Simulation summary

According to HSE06, LiAc2O2(PO4) (P2/c) has a calculated VBM–CBM gap of 5.91 eV.
At the HSE06 level, Ge<sub>23</sub>Si<sub>4</sub> (Fd-3m) shows a calculated VBM–CBM gap of 1.01 eV.
When Li2C2 (Immm) is measured, the formation enthalpy is -59.4 kJ/mol, or -0.154 eV per atom (give or take 0.022, at 298 K, from the heat of hydrolysis). At the r2SCAN level, LiC (Cmcm) shows a ΔH<sub>f</sub> of 0.07 eV per atom.
According to r2SCAN, TlRh<sub>2</sub>Mg (Fm-3m) has a magnetization M of 0.00 μB/atom.
According to HSE06, KPt<sub>3</sub>C<sub>7</sub>N<sub>7</sub> (C222<sub>1</sub>) has a calculated VBM–CBM gap of 2.29 eV.
Experimentally, MgNH (P6/m) has a volume of 11.87 Å³/atom (300 K, diffraction). According to r²SCAN+rVV10, MgNH (P4/nmm) has a cell volume per atom of 10.7 Å3/atom.
According to r2SCAN, HgTl<sub>2</sub>I<sub>4</sub> (I-42m) has a ΔH<sub>f</sub> of -0.59 eV per atom.
At the an independent-particle absorption spectrum (r²SCAN+D4, shifted to HSE06's gap) level, WO<sub>2</sub>Cl<sub>2</sub> (Pmc2<sub>1</sub>) (remark: by direct transitions alone, 0.30 eV above the indirect gap) shows a photon energy at α = 1 × 10⁴ cm⁻¹ of 3.56 eV.
According to r2SCAN, AuThSi (P-6m2) has a ΔH<sub>f</sub> of -0.85 eV per atom.
At the a calculation of masses (PBEsol's bands fitted to HSE06's, without spin-orbit coupling) level, InBr (Fm-3m) shows an assured DOS mass m<sub>d</sub>* for electrons from HSE06 of 0.78 m₀ and a limited density-of-states mass m<sub>d</sub> for electrons with the HSE06 hybrid functional of 0.78 m₀.
According to r2SCAN, BaHgS<sub>4</sub>C<sub>4</sub>N<sub>4</sub> (I-4) has a calculated VBM–CBM gap of 2.62 eV.
According to r²SCAN+rVV10, CdRb<sub>6</sub>Br<sub>8</sub>F<sub>32</sub> (P422) has a magnetization M of 0.00 μB/atom.
According to r²SCAN+U, WMn<sub>3</sub>O<sub>6</sub> (R3) has a ΔH<sub>f</sub> of -2.13 eV per atom.
According to r2SCAN, AuLuH (P-6m2) has a D<sub>calc</sub> of 12.63 g/cm³, a decomposition energy (negative if stable) of 263 meV/atom, an atomisation energy per atom of 3.94 eV per atom and an electronic DOS g(E<sub>F</sub>) of 0.45 per eV per atom.
According to r²SCAN+rVV10, Sn<sub>3</sub>EuI<sub>8</sub> (R-3m) (remark: the magnetic order is undecided) has a magnetization M of 0.58 μB/atom.
At the r²SCAN+rVV10 level, Li2ThBr6 (P-31m) shows a ΔH<sub>f</sub> of -1.83 eV per atom.
At the r2SCAN level, CaLa3P2Te2 (R-3m) shows a D<sub>calc</sub> of 5.29 g/cm³, a decomposition energy (negative if stable) of 5 meV/atom, an atomisation energy per atom of 5.05 eV per atom and an electronic DOS g(E<sub>F</sub>) of 0.20 per eV per atom.
According to r2SCAN, Ru<sub>2</sub>MnV (Fm-3m) has a D<sub>calc</sub> of 9.53 g/cm³, an atomisation energy per atom of 5.41 eV per atom and an electronic DOS g(E<sub>F</sub>) of 0.616 per eV per atom.
Experiment gives CsAuI4O12 (C2) a band gap of 2.6 eV. At the r2SCAN level, CsAuI<sub>4</sub>O<sub>12</sub> (C2) shows a calculated VBM–CBM gap of 2.59 eV.
At the r²SCAN+rVV10 level, SrV2O6 (Pnma) shows a calculated VBM–CBM gap of 3.06 eV.
According to r2SCAN, ThSb2 (P4/nmm) has a r2SCAN resistivity of a square wire of width 8 nm at 300 K of 43.2 micro-ohm cm.
At the PBEsol level, MgNaKGeO<sub>4</sub> (I-4) shows a calculated VBM–CBM gap of 3.53 eV.
At the PBEsol level, Ti<sub>2</sub>LiO<sub>4</sub> (Imm2) shows a magnetization M of 0.00 μB/atom.
At the PBE level, Hg<sub>4</sub>K (I4/mmm) shows a magnetization M of 0.00 μB/atom.